Computed values

| compound | space group | experiment | method | atomic volume [Å³/atom] |
|---|---|---|---|---|
| alpha-V4As3 | Cmcm | V4As3 (C2/m): volume 15.09 Å³/atom (diffraction) | r2SCAN | 15.3 |
| PbGa2O4 | Ama2 | volume 15.07 Å³/atom (diffraction) | r²SCAN+rVV10 | 14.9 |
| ZnSnSbP | Cc | - | r2SCAN | 26.7 |
| Tc3Ru | Pm-3m | - | r2SCAN | 14.1 |
| Ir2ZrSi | Pnma | - | r2SCAN | 15.6 |
| Bi8S3 | R-3m | - | r2SCAN | 32.0 |
| CaY2Te4 | P2/m | - | r2SCAN | 34.9 |
| half-Heusler MgCuSb | F-43m | volume 19.55 Å³/atom (diffraction) | r2SCAN | 19.7 |
| InCr3Re2Se8 | R-3m | - | r2SCAN | 21.9 |
| Mn2V3O8 | P63mc | - | r²SCAN+rVV10 | 10.5 |
| Ag2MgGeTe4 | I-42m | - | r²SCAN+rVV10 | 31.5 |
| ScTiRu2 | Fm-3m | - | r2SCAN | 15.2 |
| InGaSe3 | P61 | - | r²SCANh | 27.2 |
| Y3ZrN4 | C2/m | - | r2SCAN | 13.8 |
| B2 WMo | Pm-3m | - | r2SCAN | 15.8 |
| WRh | Pmma | - | r2SCAN | 14.6 |